DFT results

We ran r2SCAN on SrMg2InGe (space group I4mm) and found that its a is 4.574 Å, its unit cell dimension c is 12.15 Å, its density ρ is 4.228 g/cm3 and its nearest-neighbor distance averaged over all atoms is 2.888 Å.
We ran PBEsol on Gd$_{2}$CN$_{2}$O$_{2}$ (space group P$\bar{3}$m1, #164) (-1.6% biaxial strain in the (0001) plane) and found that its a is 3.694 Å, its unit cell dimension c is 8.271 Å, its density ρ is 6.565 g/cm3, its nearest-neighbor distance averaged over all atoms is 1.802 Å, its shortest bond length from Gd to its first coordination sphere is 2.228 Å and its maximum first-shell Gd–neighbour separation r$_{max}$ is 2.560 Å. In experiments on unstrained Gd2CN2O2 (P-3m1), a = 3.781 Å (powder X-ray diffraction).
We ran r2SCAN on BaLuCuFeO5 (space group P4mm) (remark: not the ground state) and found that its a is 3.849 Å, its unit cell dimension c is 7.718 Å, its density ρ is 7.432 g/cm3, its nearest-neighbor distance averaged over all atoms is 2.062 Å, its shortest bond length from Cu to its first coordination sphere is 1.931 Å and its maximum first-shell Cu–neighbour separation r$_{max}$ is 1.931 Å. Measurements on BaLuCuFeO5 (P4mm) find a = 3.857, c = 7.646 Å (powder XRD).
We ran r2SCAN on TaNi4 (space group I4/m) and found that its a is 5.756 Å, its unit cell dimension c is 3.547 Å, its density ρ is 11.75 g/cm3 and its nearest-neighbor distance averaged over all atoms is 2.497 Å.
We ran r2SCAN on SnIn$_{4}$Ni$_{3}$ (space group P4mm, #99) and found that its a is 3.119 Å, its unit cell dimension c is 14.94 Å, its density ρ is 8.619 g/cm3 and its nearest-neighbor distance averaged over all atoms is 2.760 Å.
When TiGe$_{3}$S$_{4}$Se$_{4}$ (space group P3m1, #156) (at 1 GPa) is calculated with r²SCAN+D3(BJ), the a is 3.488 Å, the unit cell dimension c is 23.33 Å, the density ρ is 4.797 g/cm3, the nearest-neighbor distance averaged over all atoms is 2.474 Å and the ⟨d⟩ from the Ge site to its 6 NNs is 2.488 Å.
We ran r2SCAN on Ir21B6Sn2 (space group Fm-3m) (at 20 GPa) and found that its a is 11.29 Å, its density ρ is 20.00 g/cm3, its nearest-neighbor distance averaged over all atoms is 2.281 Å, its shortest bond length from Ir to its first coordination sphere is 2.222 Å, its maximum first-shell Ir–neighbour separation r$_{max}$ is 2.672 Å and its ΔV/V is -5.182 %.
When Au2CdZn (space group P4/mmm) (started as P4/mmm) is calculated with r2SCAN (remark: doubtful), the a is 3.146 Å and the unit cell dimension c is 6.966 Å.